WC gives copper (Cu) (Fm-3m) an average volume per atom of 11.3 A^3/atom. Measurements on it find a volume of 11.50 Å³/atom (diffraction).

PET-OMat-S (machine-learned potential) predicts that ordered ZrSi0.25Ge0.75 (Pmm2) has a lowest optical-branch frequency at the BZ center (negative for an imaginary mode) of 85.60 1/cm.

rev-vdW-DF2 gives NbSnSe2Te2 (P2/m) (-4.5% biaxial strain in the (001) plane) an average volume per atom of 26.8 A^3/atom.

r2SCAN predicts that NiAs-type molybdenum mononitride (P63/mmc) (-0.5% biaxial strain in the (0001) plane) has an electronic density of states near the Fermi level (within about 0.2 eV) of 0.438 states/eV per atom and a Fermi-surface average of v_F of 7.375 10⁵ m/s.

PBE+U gives V7FeO12 (Cm) a highest spin moment of any atom of 3.750 μB.

PBE predicts that ordered CrP0.5As0.5 (P-6m2) has a lattice parameter a of 3.520 Å, a lattice constant c of 5.563 Å, a D_calc of 5.838 g/cm3, an average nearest-neighbor distance of 2.444 Å, a min. As–1NN distance of 2.501 Å and a maximum first-shell As–neighbour separation r_max of 2.501 Å.

PBEsol gives WCu5 (P6322) an electronic density of states near the Fermi level (within about 0.4 eV) of 0.654 states/eV per atom.

r2SCAN gives WVSeTe3 (P3m1) (+2.4% biaxial strain in the (0001) plane) an electronic density of states near the Fermi level (within about 0.2 eV) of 0.104 states/eV per atom, a DOS spin polarization near E_F of 35.40 % and a highest spin moment of any atom of 1.233 μB.

PBE+D3(BJ) gives AlTaSe4 (P-6m2) (at 1.5 GPa) a volume change of -2.915 %.

rev-vdW-DF2 gives WHfS4 (P-6m2) a lattice parameter a of 3.336 Å, a lattice constant c of 12.30 Å, a D_calc of 6.870 g/cm3, an average nearest-neighbor distance of 2.484 Å, a min. W–1NN distance of 2.454 Å and a maximum first-shell W–neighbour separation r_max of 2.454 Å.

GFN1-xTB (tight binding) gives ordered In0.5Ga0.5P0.75As0.25 (R3m) (+3% uniaxial strain along [0001], other dimensions held) an energy difference ΔE with respect to the unstrained lattice of 8.369 meV per atom and a uniaxial normal stress (compression negative) of 3.597 GPa.

PBEsol predicts that TiTa2 (P-3m1) has a computed E_g of 0.00 eV.

GFN1-xTB (tight binding) predicts that zinc-blende aluminum arsenide (F-43m) (-2% biaxial strain in the (001) plane) has an average volume per atom of 21.3 A^3/atom. As measured, unstrained AlAs (F-43m) has a volume of 22.67 Å³/atom (diffraction).

PET-OMat-S (machine-learned potential) gives Au3Zn (R-3m) a lowest optical-branch frequency at the BZ center (negative for an imaginary mode) of 40.81 1/cm.

PBE0@PBE predicts that lanthanum yttrium oxide (LaYO3) (P3m1) (at 5 GPa) has a computed E_g of 6.63 eV.

PBEsol predicts that CuGaSTe (R3m) (+1% uniaxial strain along [0001]) has a lowest optical-branch frequency at the BZ center (negative for an imaginary mode) of 48.76 1/cm.

EAM (force field) gives Fe2CoNi (P2/m) (-1% uniaxial strain along [010]) an average volume per atom of 11.4 A^3/atom.

PET-OMAD-S (machine-learned potential) predicts that Ge3N4 (I-43d) has an average volume per atom of 11.3 A^3/atom.

PBE gives ZnSiSb2 (P3m1) (+3.6% uniaxial strain along [0001], other dimensions held) a computed E_g of 0.00 eV.

PET-MAD-S 1.6 (machine-learned potential) gives Ta4MoC5 (R-3m) a heat of formation of -0.57 eV/atom.

r2SCAN predicts that GST (Ge2Sb2Te5) (Cm) (+3.6% biaxial strain in the (100) plane, other dimensions held) has an average nearest-neighbor distance of 2.797 Å, a min. Te–1NN distance of 2.682 Å and a maximum first-shell Te–neighbour separation r_max of 3.623 Å.

PBEsol gives KSn2AsBr2 (P-6m2) (remark: without LO-TO splitting) a maximum zone-center phonon frequency (no LO-TO splitting) of 162 1/cm.

SCAN gives CoAg (P-6m2) an average volume per atom of 14.2 A^3/atom.

MACE-MPA-0 (machine-learned potential) predicts that Sc3AlO6 (Cm) has a lowest optical-branch frequency at the BZ center (negative for an imaginary mode) of 105.5 1/cm.

r²SCAN+D3(BJ) predicts that BiNbTe4 (P21/m) (at 3 GPa) has an electronic density of states near the Fermi level (within about 0.4 eV) of 0.573 states/eV per atom.

PBE predicts that zinc-blende aluminum antimonide has an average volume per atom of 30.4 A^3/atom. Experiment gives it a volume of 28.86 Å³/atom (diffraction).

r2SCAN predicts that ordered W0.5Mo0.5STe (Cm) (+1.5% biaxial strain in the (100) plane, other dimensions held) has a direction-averaged hole mass m_h (harmonic mean) of 1.185 mₑ.

HSE06 predicts that LiCrPBr (P3m1) (+1.5% biaxial strain in the (0001) plane) has a highest spin moment of any atom of 3.285 μB.

SCAN gives ZrNb2N3 (C2/m) an electronic density of states near the Fermi level (within about 0.4 eV) of 0.308 states/eV per atom.

PET-OMAD-S (machine-learned potential) predicts that wurtzite mercury telluride (P63mc) (on the lattice of CdTe) has a bulk elastic modulus of 41 GPa. In experiments on unstrained HgTe (F-43m), the bulk modulus is 42.3 GPa.

PBE gives Sr5Al9 (R-3m) (-2% biaxial strain in the (0001) plane) a lattice parameter a of 5.749 Å, a lattice constant c of 36.07 Å, a D_calc of 3.286 g/cm3, an average nearest-neighbor distance of 2.976 Å, a min. Al–1NN distance of 2.715 Å and a maximum first-shell Al–neighbour separation r_max of 3.411 Å. In the lab, unstrained Sr5Al9 (R-3m) shows a = 5.881, c = 35.71 Å (diffraction).

PBEsol predicts that ordered Mg0.5Cd0.5F2 (Cmmm) has a maximum first-shell Cd–neighbour separation r_max of 2.233 Å.